Computed values

compound & space group & case & theory & remark & result & lab value \\
\hline
stannite Cu2CdSnSe4 & I-42m & N substituting for Se, 1 in 16 & HSE06 & - & theoretical widest gap near the Fermi level 0.598 eV; theoretical gap between filled and empty levels 0.000 eV & undoped Cu2CdSnSe4 (I-42m): band gap 0.9 eV \\
CuCs5As2 & R-3m & K(Cs) defect (14-fold site), 1 in 20 & DD-RSH-CAM & - & theoretical widest gap near the Fermi level 1.544 eV; theoretical gap between filled and empty levels 1.544 eV & - \\
β-calcium nitride & - & Ag(Ca) defect, 1 in 18 & HSE06 & - & theoretical widest gap near the Fermi level 1.220 eV; theoretical gap between filled and empty levels 0.000 eV; net spin moment of the cell 1 μB; largest spin moment on one atom 0.271 μB & undoped Ca3N2 (α, anti-bixbyite, Ia-3): band gap 1.55 eV \\
orthorhombic lanthanum gallate & Pnma & - & PBEsol & - & theoretical widest gap near the Fermi level 3.676 eV; theoretical gap between filled and empty levels 3.676 eV & band gap 4.4 eV (orthorhombic perovskite) \\
CuKH2 & I-42d & Mg(Cu) defect, 1 in 8 & HSE06 & - & theoretical widest gap near the Fermi level 2.771 eV; theoretical gap between filled and empty levels 0.000 eV; largest spin moment on one atom 0.026 μB & - \\
KNaEuNbO5 & P4/nmm & Ru substituting for Nb, 1 in 4 & HSE06 & doubtful: a missing or small moment may come from starting with too little spin, or none & theoretical widest gap near the Fermi level 1.403 eV; theoretical gap between filled and empty levels 0.466 eV; net spin moment of the cell 25 μB & - \\
Ba2CN2BrI & Cm & C(Br)^{×} defect, 28-atom cell & HSE06 & - & theoretical widest gap near the Fermi level 3.582 eV; theoretical gap between filled and empty levels 3.582 eV; net spin moment of the cell 3 μB; largest spin moment on one atom 2.397 μB & - \\
GaHgSbTe & R3m & Se(Te) defect, 6.25% Se & HSE06 & - & theoretical widest gap near the Fermi level 0.310 eV; theoretical gap between filled and empty levels 0.310 eV & - \\
LiGaMn2O6 & R3 & - & HISS & - & theoretical widest gap near the Fermi level 3.040 eV; theoretical gap between filled and empty levels 3.040 eV; shear modulus (Hill average) 137.9 GPa; Young's modulus (Hill average) 342.7 GPa; elastic constant C11 413.4 GPa; elastic constant C12 137.4 GPa & - \\
In2S3 & R-3c & Te substituting for In, 1 in 16 & PBEsol & - & theoretical widest gap near the Fermi level 0.772 eV; theoretical gap between filled and empty levels 0.000 eV & undoped In2S3 (I41/amd): band gap 2.12 eV (powder, optical characterisation) \\
Sn2GeSi5 & P3m1 & Ga(Ge) defect (site 2 of 2), 1 in 6 & HSE06 & - & theoretical widest gap near the Fermi level 0.260 eV; theoretical gap between filled and empty levels 0.000 eV & - \\
Ga6N3P2As & C222 & - & HISS & - & theoretical widest gap near the Fermi level 2.162 eV; theoretical gap between filled and empty levels 2.162 eV & - \\
RbNiBr3 (rubidium nickel tribromide) & P6_3/mmc & - & SCAN+rVV10 & not the ground state & theoretical widest gap near the Fermi level 1.916 eV; theoretical gap between filled and empty levels 1.916 eV & - \\
Mo3WS4Te4 & Pmm2 & V(Te)^{×} defect (next to 2 Mo and 1 W), 24-atom cell & GW (G0W0 from r2SCAN) & - & theoretical widest gap near the Fermi level 0.617 eV; theoretical gap between filled and empty levels 0.617 eV & - \\
SrSnO3 (strontium stannate) & Imma & - & HSE06 & - & theoretical widest gap near the Fermi level 3.483 eV; theoretical gap between filled and empty levels 3.483 eV & SrSnO3 (Pnma): band gap 4.1 eV \\
Ruddlesden-Popper barium orthostannate & - & Ir(Sn) defect, 1 in 5 & r2SCAN+D3(BJ) & doubtful: the run may have ended in a false, metastable or unconverged electronic or spin state & theoretical widest gap near the Fermi level 1.835 eV; theoretical gap between filled and empty levels 0.000 eV & - \\
MgCd6Se3Te4 & R3m & Bi substituting for Cd (site 5 of 6), 1 in 18 & BEEF-vdW & doubtful: the moment doesn't fit the electron count, so bands are partly filled on this k-mesh & theoretical widest gap near the Fermi level 0.323 eV; theoretical gap between filled and empty levels 0.000 eV & - \\
6H-zinc sulfide & - & Be(Zn) defect (site 2 of 3), 1 in 18 & PBEsol & - & theoretical widest gap near the Fermi level 2.223 eV; theoretical gap between filled and empty levels 2.223 eV & undoped ZnS (6H, P63mc): band gap 3.84 eV \\
AlIn2P2As & Cm & - & HSE12s & - & theoretical widest gap near the Fermi level 1.836 eV; theoretical gap between filled and empty levels 1.836 eV & - \\
Al3Ga5AsSb7 & Pmm2 & - & PBEsol & - & theoretical widest gap near the Fermi level 0.256 eV; theoretical gap between filled and empty levels 0.256 eV & - \\
Al2InN3 & R3 & Cd(Al) defect (site 2 of 2), 1 in 8 & r2SCAN & doubtful: the moment doesn't fit the electron count, so bands are partly filled on this k-mesh & theoretical widest gap near the Fermi level 1.294 eV; theoretical gap between filled and empty levels 0.000 eV & - \\
Bi2Ba2Se5 & P-3m1 & Bi(Se)^{×} defect (next to 6 Ba), 36-atom cell & HSE06+D3(BJ) & - & theoretical widest gap near the Fermi level 0.524 eV; theoretical gap between filled and empty levels 0.000 eV; net spin moment of the cell 1 μB & - \\
titanium dioxide-II & - & - & DD-r2SCANH & - & theoretical widest gap near the Fermi level 4.337 eV; theoretical gap between filled and empty levels 4.337 eV & TiO2 (Pbcn): band gap 3.18 eV (powder, nanostructure, valence-loss EELS and UV-VIS diffuse reflectance) \\
β-zinc diphosphide & - & - & HSE06 & - & theoretical widest gap near the Fermi level 1.437 eV; theoretical gap between filled and empty levels 1.437 eV & band gap 1.6 eV (black modification (type 2), single crystal, 2 K, from D exciton series, E perpendicular to c) \\
NiIrCa2O6 & C2/m & Ru(Ir) defect, 1 in 4 & HSE06 & doubtful: the run may have ended in a false, metastable or unconverged electronic or spin state & theoretical widest gap near the Fermi level 0.446 eV; theoretical gap between filled and empty levels 0.000 eV; net spin moment of the cell 13 μB; largest spin moment on one atom 2.135 μB & - \\
α-PbO2-type germanium dioxide & - & Ta(Ge) defect, 25% Ta & optB88-vdW & - & theoretical widest gap near the Fermi level 2.357 eV; theoretical gap between filled and empty levels 0.000 eV & undoped GeO2 (rutile, P42/mnm): band gap 4.68 eV (10 K, optical absorption) \\
Rb2PdP2 & Cmcm & neutral P interstitial, 30-atom cell & LAK & - & theoretical widest gap near the Fermi level 0.540 eV; theoretical gap between filled and empty levels 0.540 eV & - \\
Sn2TiS6 & - & 2D sheet & HSE06 & - & theoretical widest gap near the Fermi level 1.459 eV; theoretical gap between filled and empty levels 1.459 eV & - \\
NiO (nickel oxide) & R-3m & Re(Ni) defect, 1 in 14 & DD-RSH-CAM & doubtful: the moment doesn't fit the electron count, so bands are partly filled on this k-mesh & theoretical widest gap near the Fermi level 3.758 eV; theoretical gap between filled and empty levels 0.000 eV; net spin moment of the cell 0.750 μB; largest spin moment on one atom 1.770 μB & undoped NiO (R-3m): band gap 4.0 eV (powder, O K-edge x-ray emission and absorption) \\
BiB2O4F & P32 & In substituting for B (next to 1 F and 3 O), 1 in 6 & TM & - & theoretical widest gap near the Fermi level 3.334 eV; theoretical gap between filled and empty levels 3.334 eV & undoped BiB2O4F (P32): band gap 4.43 eV (powder, 295 K, UV-Vis diffuse reflectance) \\
Al3Sc4N7 & Cm & C(N) defect (site 4 of 7), 1 in 21 & r2SCAN+D3(BJ) & - & theoretical widest gap near the Fermi level 0.724 eV; theoretical gap between filled and empty levels 0.000 eV & - \\
ZnMg3S4 & P-43m & - & r2SCAN+rVV10 & - & theoretical widest gap near the Fermi level 3.559 eV; theoretical gap between filled and empty levels 3.559 eV & - \\